Crystal	Symmetry	measured	Theory	Remark	Energy of formation [eV per atom]
KGaS₂	I4̄2d, #122	-	SCAN	-	-1.19
C₅H₅ClISb	P2₁/m, #11	-	r2SCAN+D3(BJ)	-	0.08
WMoS₆	P3m1, #156	-	r2SCAN	-	-0.12
CoAu₅Ga₂Bi₂	P3m1, #156	-	r2SCAN	doubtful: it includes the strain energy of another functional's geometry	0.09
CuTlTe₂	P4̄m2, #115	CuTlTe2 (phase not stated): formation enthalpy -72.6 kJ/mol (298 K, EMF)	PBEsol+D3(BJ)	-	0.01
Bi₂S₃	R3̄m, #166	Bi2S3 (Pnma): formation enthalpy -0.2966 eV/atom (298 K, tabulated standard enthalpy of formation)	PBEsol	-	0.17
PtCo₈	I4/mmm, #139	-	r2SCAN	-	-0.05
PbHgSe₂	P4/mmm, #123	-	MACE-MPA-0 (machine-learned potential)	-	-0.12
Sr₂SeI₂	R3̄m, #166	-	PBEsol+D3(BJ)	-	-2.10
MnCo₂Ir₂ZnGa₂	P4mm, #99	-	MACE-MPA-0 (machine-learned potential)	-	-0.29
Sr₂FePtO₆	R3̄, #148	-	r2SCAN	-	-1.99
C₈H₂₄Cl₂AgN₄O₈	P1̄, #2	-	PBEsol+D3(BJ)	doubtful: it includes the strain energy of another functional's geometry	-0.24